crystal, space group, case, method, remark, result, experiment
Bi1 K2 Na1, P63/mmc, -, PET-MAD-S 1.6 (machine-learned potential), -, heat of formation -0.55 eV/atom, -
TaTe2 (tantalum(IV) telluride), Pa-3, -, r2SCAN+rVV10, -, volume 26.6 Å³ per atom, TaTe2 (C2/m): volume = 26.32 Å³/atom (diffraction)
Al3 Ti4 V1, I4/mmm, -, r2SCAN, -, bulk modulus B0 130 GPa, -
Be2 S1 Te3 Zn2, R3m, -, PET-OMat-S (machine-learned potential), -, lowest zone-centre optic mode frequency (negative when imaginary) 42.89 cm-1, -
ε-dititanium nitride, -, "+2.4% (100) biaxial strain, out-of-plane dimension fixed", HSE06, "doubtful: the k-mesh, or the interpolation on it, may be too coarse", average DOS within approximately ±0.2 eV of the Fermi level 0.374 states/eV per atom, -
Cd1 Li2 S2 Se2 Si1, Cc, -, LDA, doubtful: it includes the strain energy of another functional's geometry, E − E(Fmm2 ordering) -2.201 meV/atom, -
MgCl2 (anhydrous magnesium chloride), -, ultrathin sheet, WC, -, conduction band minimum below the vacuum level 1.96 eV, -
Pd8 Te1, I4/mmm, "uniaxial [110] strain of +2.25%, laterally clamped", r2SCAN, -, "average DOS within approximately ±0.2 eV of the Fermi level 1.029 states/eV per atom; strain energy per atom 4.307 meV/atom; σ (uniaxial, tension positive) 3.816 GPa", -
LiHTe, Pmc21, -, r2SCAN, doubtful, conduction-band effective mass 0.55 m0, -
Ag2 As1 Pd5, I4/mmm, -, r2SCAN, -, volume 15.6 Å³ per atom, -
K2 Se1 Sn1 Te1, P21/m, -, WC, -, calculated E_gap 0.80 eV, -
Pb2SnZnS4, Pm, at 2 GPa, LDA, -, directional harmonic mean hole mass ⟨1/mh*⟩⁻¹ 0.507 m0, -
Ca3Cu2Hg2P4, P-3m1, -, BEEF-vdW, -, heat of formation -0.55 eV/atom, -
Nb5 V4, I4/mmm, -, GAM, -, average DOS within approximately ±0.2 eV of the Fermi level 1.583 states/eV per atom, -
hexagonal digallium trisulfide, -, -, evGW@r2SCAN, -, calculated E_gap 3.77 eV, Ga2S3 (Cc): band gap = 3.4 eV
Ag6 Pt1, I4/mmm, lattice fixed to that of NiAg6, HSE06, -, average DOS within approximately ±0.2 eV of the Fermi level 0.231 states/eV per atom, -
Al7 As6 Ga1 P2, Pm, +1% biaxial strain parallel to (100), TASK, -, directional harmonic mean hole mass ⟨1/mh*⟩⁻¹ 0.342 m0, -
Au1 Ba1 P2 Rh1, I-4m2, -, PBEsol, -, average DOS within approximately ±0.2 eV of the Fermi level 0.796 states/eV per atom; arithmetic mean of the Voigt and Reuss shear moduli 24.07 GPa; Hill-averaged Young's modulus 64.97 GPa; elastic stiffness c11 126.7 GPa; elastic stiffness c12 42.40 GPa; elastic stiffness c13 57.02 GPa, -
Br3 O1 V1, Aem2, -, r2SCAN+D3(BJ), doubtful, conduction-band effective mass 3.19 m0, -
Ir1 Mg2 O4, P2/m, -, r2SCAN, -, bulk modulus B0 145 GPa, -
Co2 Ni1 Zr2, Immm, -0.8% biaxial strain parallel to (001), EAM (force field), -, strain energy per atom 1.294 meV/atom; average in-plane stress (tensile positive) -1.776 GPa, -
zinc blende gallium(III) antimonide, -, -, PBEsol, -, arithmetic mean of the Voigt and Reuss shear moduli 30.79 GPa; Hill-averaged Young's modulus 77.32 GPa; elastic stiffness c11 81.92 GPa; elastic stiffness c12 38.19 GPa; elastic stiffness c44 38.72 GPa; Hill-averaged Poisson ratio 0.256, "shear modulus = 34.2 GPa (isotropic average of measured elastic constants), Young's modulus = 88 GPa (zincblende, isotropic polycrystal average), C11 = 88.5 GPa (single crystal, 298 K, adiabatic), C12 = 40.26 GPa (zincblende, 298 K), C44 = 43.2 GPa (zinc blende, 300 K), Poisson's ratio = 0.248 (isotropic average of measured elastic constants)"
H6 Lu1 Rh1, R-3m, -, TPSS, -, directional harmonic mean hole mass ⟨1/mh*⟩⁻¹ 0.215 m0, -
Cu4 Ni3 Rh1, I4/mmm, under 10 GPa, PBEsol, -, net magnetization 0.14 μB/atom, -